Calculated properties

PBE predicts that hexagonal AlC4CrTi6 [P-6m2] (+0.5% biaxial strain in the (0001) plane) has a volume per atom of 12.6 Å3/atom.
PET-OMat-S (machine-learned potential) predicts that Co4B3 [C2/c] has a K0 of 260 GPa.
PBE gives rhombohedral S3Te2Zn5 [R3m] a volume per atom of 23.8 Å3/atom.
rev-vdW-DF2 predicts that trigonal MoSSe3W [P3m1] has a D_calc of 7.640 g cm⁻³, an avg. NN distance rNN of 2.502 Å, a cell length a of 3.269 Å, a unit-cell parameter c of 12.89 Å and a mean Mo-site bond distance (CN = 6) of 2.483 Å.
PBEsol gives tetragonal Al2MgS2Se2 [I4_1md] (+3.6% biaxial strain in the (001) plane) a calculated lowest direct band-gap energy E_dir of 1.370 eV.
r²SCAN gives L12 Pt3Sn [Pm-3m] (at 2 GPa) a near-Fermi-level density of states (DOS, window half-width ≈ 0.2 eV) of 0.279 states/eV per atom, a mean Fermi speed of 3.278 10⁵ m/s and a melting temperature Tm of 1363 K. In the lab, Pt3Sn (Pm-3m) at ambient pressure shows a melting point of 1675 K (polycrystal, differential thermal analysis).
PBEsol predicts that Fe2IrGa [Fm-3m] has a near-Fermi-level density of states (DOS, window half-width ≈ 0.2 eV) of 1.128 states/eV per atom, a mean Fermi speed of 2.758 10⁵ m/s, a spin polarisation near the Fermi level of -49.56 % and a max. atomic spin moment ms of 2.205 μ_B.
LDA predicts that tetragonal CoNiSi4 [P4/mmm] (+0.5% biaxial strain in the (001) plane) has a volume per atom of 12.5 Å3/atom.
PBEsol+D3 gives trigonal CdTe2Zn [P3m1] (+0.75% biaxial strain in the (0001) plane) an orientationally averaged effective hole mass (harmonic average) of 0.222 m_0, a total energy per atom referenced to zero strain of 0.944 meV atom⁻¹ and a mean in-plane normal stress in the tension-positive convention of 0.673 GPa.
r2SCAN+rVV10 predicts that TiPt2NiSi4 [Pm] (remark: doubtful: it includes the strain energy of another functional's geometry) has a ΔEf of -0.55 eV atom⁻¹.
rev-vdW-DF2 predicts that tetragonal Al3Ni5Zn2 [P4/mmm] (+2% biaxial strain in the (100) plane) has a near-Fermi-level density of states (DOS, window half-width ≈ 0.2 eV) of 0.484 states/eV per atom.
PBE predicts that a two-dimensional crystal of MoSeTe (-1.5% uniaxial strain along a shortest lattice vector) has a lowest optical phonon frequency at Γ (imaginary shown as negative) of 133.3 1/cm.
optB88-vdW gives 1T-Se2Ti (at 6 GPa) a near-Fermi-level density of states (DOS, window half-width ≈ 0.2 eV) of 0.324 states/eV per atom and a mean Fermi speed of 4.077 10⁵ m/s.
PW91+U predicts that KMnI3 [P63/mmc] has a net spin moment of 0.00 μB/atom.
PBEsol predicts that ilmenite-type O3TiZn [R-3] has a volume per atom of 10.3 Å3/atom.
LDA gives 2H-CSi (+1% biaxial strain in the (0001) plane) a calculated lowest direct band-gap energy E_dir of 3.804 eV. Measurements on unstrained CSi (cubic, F-43m) find a smallest direct gap of 6.0 eV (300 K).
PBE gives monoclinic KMnS2 [C2/c] (+0.8% uniaxial strain along [100]) a cell length a of 7.174 Å, a b-axis lattice constant of 11.46 Å, a unit-cell parameter c of 5.241 Å, a D_calc of 2.630 g cm⁻³, an avg. NN distance rNN of 2.470 Å and a minimum first-shell coordination distance d_min of K of 3.331 Å.
PBEsol gives hexagonal HfN2Ru [P-6m2] a near-Fermi-level density of states (DOS, window half-width ≈ 0.2 eV) of 0.719 states/eV per atom and a mean Fermi speed of 2.669 10⁵ m/s.
MACE-MPA-0 (machine-learned potential) gives monoclinic As3Cl3Sn2Sr2 [Cm] a volume per atom of 29.8 Å3/atom.
PBE gives orthorhombic O8SiSn3 [Cmmm] (+1% uniaxial strain along [001]) (remark: without LO-TO splitting) a top zone-centre optical mode of 753 1/cm.
LDA gives rhombohedral BiScSeTe2 [R3m] (remark: doubtful: the gap is so narrow that the bands may be inverted) an orientationally averaged effective hole mass (harmonic average) of 0.146 m_0.
PBE gives tetragonal NbO6Pb2Sn [P4/mmm] (at 15 GPa) a near-Fermi-level density of states (DOS, window half-width ≈ 0.2 eV) of 0.379 states/eV per atom.
HSEsol predicts that HfZr3Se8 [I-42m] has a calculated lowest direct band-gap energy E_dir of 1.391 eV.
PBE gives orthorhombic Mg3O4Zn [Cmmm] a ΔEf of -2.34 eV atom⁻¹.
LAK gives orthorhombic Pt2Si3W [Pmc2_1] (remark: doubtful: it includes the strain energy of another functional's geometry) a ΔEf of -0.46 eV atom⁻¹.
PET-OMat-S (machine-learned potential) predicts that rhombohedral N3VW2 [R32] (-1.2% biaxial strain in the (0001) plane) has a total energy per atom referenced to zero strain of 6.403 meV atom⁻¹ and a mean in-plane normal stress in the tension-positive convention of -8.838 GPa.
LDA predicts that hexagonal GeSi [P6_3/mmc] has a ΔEf of 0.29 eV atom⁻¹.
PBE gives rhombohedral Fe5Ni [R-3m] (-1.6% biaxial strain in the (11-20) plane) a net spin moment of 2.29 μB/atom.
PBEsol predicts that orthorhombic AgCo [Cmmm] has a ΔEf of 0.50 eV atom⁻¹.
optB88-vdW predicts that orthorhombic Al2TaTi [Amm2] has a near-Fermi-level density of states (DOS, window half-width ≈ 0.4 eV) of 0.643 states/eV per atom.
PBEsol predicts that CoPdSi2 [P21] (+3% biaxial strain in the (100) plane, other dimensions held) has an avg. NN distance rNN of 2.406 Å, a minimum first-shell coordination distance d_min of Si of 2.375 Å and a longest Si–X distance (X = first-shell neighbor) of 3.065 Å.
r²SCAN gives a sheet of Pb2SSe (+0.5% biaxial strain in its plane) (remark: doubtful) an orientationally averaged effective hole mass (harmonic average) of 0.199 m_0.